cesium zirconium iodide (No. 186)
functional: HSE
computed E_g^dir: 2.62 eV

KAcSiSe4 (No. 4)
functional: HSE
computed E_g^dir: 3.15 eV

α-palladium(II) chloride
functional: HSE
computed E_g^dir: 2.84 eV

Ba2TaSbO6 (No. 146)
functional: HSE
computed E_g^dir: 4.08 eV
density ρ: 6.80 g/cm^3
ΔE vs. competing phases: 116 meV/atom

Sr2(SeO3)(TeO3) (No. 11)
functional: HSE
computed E_g^dir: 4.10 eV

Sr3CaSb2O (Immm)
functional: HSE
computed E_g^dir: 1.50 eV

antimony oxybromide (No. 63)
functional: HSE
computed E_g^dir: 1.62 eV

CsRbLi2Cl4 (No. 99)
functional: HSE
computed E_g^dir: 6.75 eV

RbSbS2 (No. 15)
functional: HSE
computed E_g^dir: 2.47 eV

RbCdScSe3 (Cmcm)
functional: HSE
computed E_g^dir: 2.70 eV

LiBeSb (No. 186)
functional: HSE
computed E_g^dir: 1.77 eV

TlCrSn2S6 (No. 162)
functional: r2SCAN+rVV10
computed E_g^dir: 1.34 eV

MoSeS (P-6m2)
functional: HSE06+D3
computed E_g^dir: 1.33 eV
density ρ: 5.89 g/cm^3
ΔE vs. competing phases: 59 meV/atom

potassium trichloride (No. 61)
functional: r2SCAN+rVV10
computed E_g^dir: 2.91 eV

InTiTaO6 (No. 102)
functional: HSE
computed E_g^dir: 3.90 eV
density ρ: 7.02 g/cm^3
ΔE vs. competing phases: 48 meV/atom

K2SnCl2F4 (I4/mmm)
functional: HSE
computed E_g^dir: 6.22 eV

MgSeS (No. 31)
functional: HSE
computed E_g^dir: 2.18 eV

CsWO3F (Cm)
functional: HSE
computed E_g^dir: 4.32 eV

lithium tungstate (No. 19)
functional: HSE
computed E_g^dir: 4.04 eV

SrZnCl4 (I41/a)
functional: HSE
computed E_g^dir: 6.06 eV

SrCdSn2O6 (No. 146)
functional: HSE
computed E_g^dir: 3.38 eV

Na3AlP2 (No. 72)
functional: HSE
computed E_g^dir: 2.35 eV

BaCa2F6 (No. 71)
functional: HSE
computed E_g^dir: 8.95 eV
density ρ: 3.91 g/cm^3
ΔE vs. competing phases: 51 meV/atom

cadmium metastannate (No. 161)
functional: HSE
computed E_g^dir: 2.47 eV
lab value: CdSnO3 (Pnma): band gap 3.0 eV (powder)

Cu2SiSe3 (No. 9)
functional: HSE
computed E_g^dir: 1.40 eV

PbAl2S4 (No. 97)
functional: HSE
computed E_g^dir: 3.23 eV

cesium hexafluorohafnate (No. 164)
functional: HSE
computed E_g^dir: 9.57 eV

KNa2HS2 (P63mc)
functional: HSE
computed E_g^dir: 3.52 eV

LiBi(IO3)4 (No. 9)
functional: HSE
computed E_g^dir: 4.34 eV

CsYZnTe3 (No. 63)
functional: HSE
computed E_g^dir: 2.14 eV

Y2O2(O2) (C2/m)
functional: HSE
computed E_g^dir: 5.91 eV

Ba2AsBr (No. 166)
functional: HSE
computed E_g^dir: 1.74 eV